{"formula": "InAlSb2", "sg": "Cm", "case": "+2% uniaxial strain along [010]", "xc": "GGA-PBEsol", "distance from antimony to the furthest atom in its first coordination sphere [angstrom]": 3.073, "average transverse strain [%]": -0.869}
{"formula": "epsilon-FeSi", "sg": "P2₁3", "case": "-4.5% uniaxial strain along [111]", "measured": "unstrained FeSi (P213): band gap = 0.04 eV (approximate value, correlation-induced gap)", "xc": "vdW-DF2", "remark": "doubtful: the gap is so narrow that the bands may be crossed or inverted", "calculated energy gap [eV]": 0.11}
{"formula": "ZrSe₃", "sg": "P2₁/m", "case": "+1.5% uniaxial strain along [100]", "xc": "r2SCAN+D3(BJ)", "distance from selenium to the furthest atom in its first coordination sphere [angstrom]": 2.914, "average transverse strain [%]": -0.223}
{"formula": "purple plague (Al₂Au)", "xc": "r²SCAN", "bulk modulus [GPa]": 120}
{"formula": "AgBiCl4", "case": "sheet, on the lattice of NaBiCl4", "xc": "HSEsol", "calculated smallest valence-to-conduction band gap at the same k-point [eV]": 2.796}
{"formula": "Ru2GeSi", "sg": "P21", "case": "+1.5% uniaxial strain along [100]", "measured": "unstrained RuSi0.5Ge0.5 (alloy, P213): band gap = 0.2 eV (electrical transport)", "xc": "LDA", "remark": "doubtful: the gap is so narrow that the bands may be crossed or inverted", "calculated smallest valence-to-conduction band gap at the same k-point [eV]": 0.252}
{"formula": "V", "sg": "Im-3m", "measured": "shear modulus = 46.7 GPa (A2), Young's modulus = 127.6 GPa (A2), C11 = 228 GPa (single crystal, 298 K, adiabatic), C12 = 118.7 GPa (cubic, single crystal, 300 K), C44 = 42.6 GPa (single crystal), Poisson's ratio = 0.36 (293 K)", "xc": "MACE-MPA-0 (machine-learned potential)", "G_VRH [GPa]": 20.27, "Hill-averaged Young's modulus [GPa]": 58.67, "elastic stiffness constant C11 [GPa]": 270.5, "elastic stiffness constant C12 [GPa]": 142.4, "elastic stiffness constant C44 [GPa]": 6.92, "Poisson's ratio (Voigt–Reuss–Hill average)": 0.447}
{"formula": "ordered Sb₂S₁.₅Te₁.₅", "sg": "C2/m", "case": "at 3 GPa", "xc": "r2SCAN+rVV10", "atomic volume [Å³ per atom]": 27.2}
{"formula": "Nb₃Ga₃N₈", "sg": "Pm", "xc": "PET-MAD-S 1.6 (machine-learned potential)", "atomic volume [Å³ per atom]": 13.9}
{"formula": "ordered MoSe₁.₅Te₀.₅", "sg": "Pmm2", "case": "-0.75% biaxial strain in the (010) plane", "xc": "MACE-MPA-0+D3(BJ) (machine-learned potential)", "atomic volume [Å³ per atom]": 21.2}
{"formula": "MoVNbSc", "sg": "Pm", "case": "+1.5% uniaxial strain along [100]", "xc": "GGA-PBE", "distance from scandium to the furthest atom in its first coordination sphere [angstrom]": 3.531, "average transverse strain [%]": -0.538}
{"formula": "CuAl", "sg": "P-6m2", "case": "-2.25% uniaxial strain along [0001], other dimensions held", "xc": "LDA", "density of states within about 0.2 eV of the Fermi energy [states/eV per atom]": 0.225, "mean Fermi speed [10⁵ m/s]": 8.497, "E(ε) − E(0) [meV atom⁻¹]": 6.103, "uniaxial stress (+ tensile, − compressive) [GPa]": -7.021}
{"formula": "NbW", "sg": "Cmmm", "case": "at 9 GPa", "xc": "GGA-PBE", "atomic volume [Å³ per atom]": 16.3}
{"formula": "LiInPCl", "sg": "R3m", "case": "at 2 GPa", "xc": "CHGNet 0.3.0+D3(BJ) (machine-learned potential)", "softest optical mode frequency at q = 0 (negative if unstable) [cm⁻¹]": 43.01}
{"formula": "TaSi₂C₃", "sg": "Imm2", "xc": "SevenNet-l3i5 (machine-learned potential)", "softest optical mode frequency at q = 0 (negative if unstable) [cm⁻¹]": 151.5}
{"formula": "CoBrCl", "case": "2D form, +1.5% biaxial strain in its plane", "xc": "HSEsol", "IP [eV]": 7.25}